Simulation summary

[HSEsol] calcite-type AlBO3: volume = 8 Å³ per atom; vs lab value: volume = 7.91 Å³/atom (diffraction)
[DD-r²SCANH with spin-orbit coupling] Be5 Cd2 Hg3 Te10 (I-42d): bandgap difference (lowest direct − fundamental, DD-r2SCANH) = 0.00 eV
[DFT (r2SCAN)] Cu1 Lu1 S3 Sr1 (Cmcm): density ρ = 5.55 g/cc, ΔE vs. competing phases = -46 meV/atom, E_coh = 5.07 eV per atom
[DFT (PBEsol)] Ir2 Nb3 Pt6 W1 (Pmm2): density ρ = 18.34 g/cc, ΔE vs. competing phases = 37 meV/atom, D(E_F) = 0.55 per eV per atom
[r²SCAN+rVV10] In4 Ra3 Se5 (P-3m1): bulk modulus = 34 GPa
[DFT (r2SCAN)] Bi4 Mn2 Ni3 (P4_2/m): volume = 21 Å³ per atom
[DFT (r2SCAN)] Pd17 Se14(100) surface (Cmmm): r²SCAN adsorption energy E_ads of molecularly adsorbed CH4 = -0.12 eV
[hybrid DFT (HSE06)] Al2Si2O7 (P21/c): computed lowest direct bandgap = 7.16 eV
[DFT (r2SCAN)] O6 Ru1 Sr2 Ta1 (P2_1/c), V_O^0: M_tot(with vacancy) − M_tot(pristine) = 0.00 Bohr magnetons
[DFT (r2SCAN)] CaNi15Zn24 (P-1): magnetization M = 0.0 μ_B/atom
[r²SCAN+rVV10] Ir1 Li1 (P6_3/mmc): bulk modulus = 161 GPa
[DFT (r2SCAN)] HfAl8C7 (R-3m), (10-14) surface: surface energy per unit area = 1.7 J m-2
[DFT (r2SCAN)] MgBe4Al2Ge2N8 (P2/c): magnetization M = 0.0 μ_B/atom
[r²SCAN+rVV10] Rb8BaLa6HfO16 (C2/m): volume = 19 Å³ per atom
[the study of adsorption in BEEF-vdW (on RPBE's structures)] Rh5 Y1(0001) surface (P6/mmm), slab: large: standard deviation of the hydrogen adsorption energy over the BEEF-vdW ensemble = 0.10 eV, Bayesian error estimate for the CH3 adsorption energy (BEEF-vdW) = 0.16 eV, standard deviation of E_ads(H) − E_ads(CH3) over the BEEF-vdW ensemble = 0.10 eV
[hybrid DFT (HSE06)] Mg3 O4 Zn1 (Pm-3m): formation enthalpy = -2.5 eV per atom